- SrRhF6 (space group R-3, #148): CHGNet 0.3.0 (machine-learned potential) atomic volume 16 A^3/atom
- Ge5SSe3Te (space group R3m, #160): DFT (PBEsol) atomic volume 22 A^3/atom
- Ta2W2CN3 (space group Pmm2, #25): MACE-MPA-0 (machine-learned potential) atomic volume 11 A^3/atom
- Ca2SnO4 (space group I4/mmm, #139): rigid-ion Morse (force field) atomic volume 14 A^3/atom; vs experiment: Ca2SnO4 (Pbam): volume 13.02 Å³/atom (diffraction)
- NbMoCuAl3 (space group R3m): DFT (PBEsol) atomic volume 14 A^3/atom
- Ba2H2O2ClBr (space group P3m1): OFR2 atomic volume 22 A^3/atom
- ScNiSn (space group F-43m): MACE-MPA-0 (machine-learned potential) atomic volume 20 A^3/atom; vs experiment: ScNiSn (Pnma): volume 18.03 Å³/atom (diffraction)
- BaIrCuZn (space group R3m, #160): MACE-MPA-0 (machine-learned potential) atomic volume 23 A^3/atom
- NbS2IBr (space group P-1, #2): HSE06+D3(BJ) atomic volume 25 A^3/atom
- zinc-blende BeS (space group F-43m), +2% biaxial strain in the (111) plane: WC atomic volume 15 A^3/atom
- ZrHfNiSi3 (space group Amm2, #38): HSEsol atomic volume 16 A^3/atom
- BaSrCu3O5 (space group Amm2, #38), -1% biaxial strain in the (001) plane: r2SCAN+rVV10 atomic volume 14 A^3/atom
- NiAs-type IrSn: PET-OMat-S (machine-learned potential) atomic volume 20 A^3/atom; vs experiment: volume 19.05 Å³/atom (diffraction)
- TaW4Mo (space group P-1, #2): SevenNet-l3i5 (machine-learned potential) atomic volume 16 A^3/atom
- CaF2-type FeSi2, +2.4% biaxial strain in the (001) plane: MS-PBEl atomic volume 13 A^3/atom; vs experiment: unstrained FeSi2 (P4/mmm): volume 12.47 Å³/atom (diffraction)
- RuPt3 (space group P4/mmm, #123): DFT-LDA atomic volume 14 A^3/atom